CrNbCN (space group R3m, no. 160) | vdW-DF | E_f: -0.65 eV per atom
ScNi₆Al₆ (space group Immm, no. 71) | DFT (PBE) | maximum site-projected spin moment: 0.000 Bohr magnetons
BiIn3Se3Te3, sheet | HSE06@PBE (remark: doubtful) | conduction band minimum below the vacuum level: 5.18 eV
CuSbOSe (space group R3m, no. 160), P = 4 GPa | SevenNet-l3i5 (machine-learned potential) | atomic volume: 17.8 Å³ per atom
K₂TaNbO₆ (space group P4/mmm, no. 123), under uniaxial strain of +2.4% in the [001] direction, other dimensions fixed | PET-OMat-S (machine-learned potential) (remark: without LO-TO splitting) | highest phonon wavenumber at q = 0 (without LO–TO splitting): 697 1/cm
CoV₂O₅ (space group Cc, no. 9) | r2SCAN meta-GGA | maximum site-projected spin moment: 2.600 Bohr magnetons
rock-salt AgCl (space group Fm-3m), +1.5% uniaxial strain along [110] | MACE-MPA-0+D3(BJ) (machine-learned potential) | strain-induced change in total energy: 0.212 meV per atom | uniaxial stress (tension positive): 0.216 GPa
Ba₄PbTi₅O₁₅ (space group P4/mmm, no. 123) | r2SCAN meta-GGA (remark: doubtful) | harmonic mean of the directional hole effective masses: 1.479 mₑ
nickel (Ni), ISPIN = 1 | r2SCAN meta-GGA | atomic volume: 10.4 Å³ per atom; vs experimental value: Ni (Fm-3m): volume = 10.94 Å³/atom (293 K, diffraction)
WMoN2 (space group P3m1), -1.2% biaxial strain in the (0001) plane | DFT-LDA | N(E) within ~0.4 eV of E_F: 0.672 states/eV per atom
Hg2SeTe (space group P3m1) | PBE+rVV10L | atomic volume: 33.1 Å³ per atom
Ge₂Si (space group Imm2, no. 44), P = 8 GPa | r2SCAN meta-GGA (remark: doubtful) | electron effective mass: 0.25 mₑ